Calculated properties

LDA predicts that hexagonal CaZnGe(10-10) (P-62m) (thickness t = 17.9 Å) has a density of states within about 0.2 eV of the Fermi level of 0.215 states/eV per atom.
HISS+SOC gives an isolated sheet of monoclinic CuSe2Cl (P2_1/c) (3 monolayers) a mean electron mass of 1.15 m_e.
LDA gives monoclinic IrPtGe2Si2 (C2/m) a density of states within about 0.4 eV of the Fermi level of 0.250 states/eV per atom.
Stillinger-Weber (force field) predicts that Cd4HgS3Se2 (Imm2) (remark: without LO-TO splitting) has a top optical phonon of 360 cm-1.
PBEsol gives As substituting for O in Mg2VO4 (Fd-3m) (1 in 16) a substitution energy of 6.35 eV.
HSE06 predicts that a Te-for-Cr substitution in hexagonal CrSi2 (Te doping level: 4.17%) has a calculated widest gap near the Fermi level of 0.648 eV and a calculated gap between filled and empty levels of 0.648 eV. When undoped CrSi2 (hexagonal C40, P6222) is measured, the band gap is 0.4 eV (quoted from earlier experiments).
r2SCAN gives trigonal Co2Ag(10-10) (P-3m1) (thickness t = 6.8 Å) a density of states within about 0.2 eV of the Fermi level of 0.690 states/eV per atom, a spin polarisation near the Fermi level of -63.30 % and a largest spin moment on one atom of 2.083 μB.
TM predicts that a neutral Ir vacancy in La4IrSe2S (P2/m) (32-atom cell) has a density of states within about 0.4 eV of the Fermi level of 0.697 states/eV per atom.
LDA predicts that a neutral Ge self-interstitial in monoclinic ordered Sn0.75Ge0.25O2 (Cm) (36 atoms per supercell) (remark: doubtful: a label or description may not fit the structure that was computed) has a net spin moment of the cell of 0.000 μB and a largest spin moment on one atom of 0.000 μB.
HSE06 predicts that a Sb-for-Se substitution in trigonal Fr3TeSe (P3) (substitution level 1/6) (remark: doubtful) has a calculated widest gap near the Fermi level of 0.851 eV.
r2SCAN gives a neutral vanadium-site vacancy in rhombohedral V2Mo2Al3 (R-3m) (28-site supercell, all Δμ = 0 relative to the elemental phases) a defect formation energy of 2.09 eV.
r2SCAN predicts that orthorhombic K2AgVS4(010) (Fddd) (thickness t = 16.1 Å) has an ionization energy of 5.01 eV.
optB86b-vdW predicts that monoclinic Pd2Au2Ag3(100) (C2/m) (thickness t = 8.8 Å) (remark: doubtful: it includes the strain energy of another functional's geometry) has a surface energy of 1.63 J/m2.
r2SCAN predicts that a neutral Y-site vacancy (next to 6 Sb) in cubic Y4Sb3Bi (Pm-3m) (32 atoms per supercell) has a mean outward shift of the defect site's first shell of neighbours of 0.003 Å and a largest shift of a host atom of 0.036 Å.
PBEsol gives tetragonal MnIr2Al3 (P4/mmm) a bulk modulus of 205 GPa.
PBEsol gives hexagonal AuGa (P6_3/mmc) a volume of 18.4 Å³/atom. When AuGa (Pnma) is measured, the volume is 17.14 Å³/atom (diffraction).